formula  symmetry  system  theory  remark  result  expt.
Au₅Ca₄Si₃  Cm  Sn atom occupying a Si lattice site (site 3 of 3), 1/9 substitution  PET-OMat-S (machine-learned potential)  -  substitutional energy -0.03 eV  -
CaPd₅Sc₄  -  (110) thin film, slab thickness of about 9 Å, indexed in the ordered cell, Ca atoms nearest the surface replaced with La  r2SCAN meta-GGA  -  density of states within about 0.2 eV of the Fermi energy 0.592 states/eV per atom  -
CuMgZr₄  P4/mmm  Au atom occupying a Mg lattice site, 1/4 substitution  r2SCAN meta-GGA  -  density of states within about 0.4 eV of the Fermi energy 0.805 states/eV per atom  -
VCl3  P-31m  neutral V vacancy, 24-atom cell, V-rich  rVV10  -  ΔEf 3.49 eV  -
Bi₂RhZr₆  P6̄2m  -  r2SCAN+rVV10  -  density of states within about 0.4 eV of the Fermi energy 0.755 states/eV per atom  -
beta-GaSe  P63/mmc  Sn substituting for Se, 1 in 16  rev-vdW-DF2  doubtful  computed largest energy gap near the Fermi level 0.206 eV  undoped GaSe (P63/mmc): band gap = 1.94 eV (photoconductivity onset)
Ga₂HfMgO₆  R3  -  HSE06 hybrid DFT  -  computed largest energy gap near the Fermi level 5.428 eV; computed energy separation between the highest filled and lowest empty states 5.428 eV  -
In5AlAs6  C2  neutral As-on-In antisite (site 4 of 5), 36-atom cell, from the pure elements  PET-OMat-S+D3(BJ) (machine-learned potential)  -  ΔEf 1.47 eV  -
BrI₂PZn₃  Pm  Se atom occupying a P lattice site, 1/4 substitution  r2SCAN meta-GGA  -  cell length a 6.866 Å; lattice constant b 4.135 Å; cell parameter along the c axis 7.203 Å; avg. dopant–NN distance (4 neighbors) 2.482 Å; ΔV_atom/V_atom 2.286 %  -
rhombohedral double perovskite Ba₂BiO₆Ta  -  -  GW (G0W0 from PBEsol)  -  computed largest energy gap near the Fermi level 3.488 eV; computed energy separation between the highest filled and lowest empty states 3.488 eV  Ba2BiO6Ta (R-3): band gap = 3.2 eV (film, 40 nm, optical absorption)
3R-CuO₂Y  -  Rh atom occupying a Cu lattice site, 25% Rh doping  r2SCAN+D3(BJ)-ATM  -  total spin moment per cell 2 μB  -
BeCd₂MgTe₄  Cm  (010) face, 11.0-Å-thick slab  HSE06 hybrid DFT  -  ionization potential 5.85 eV  -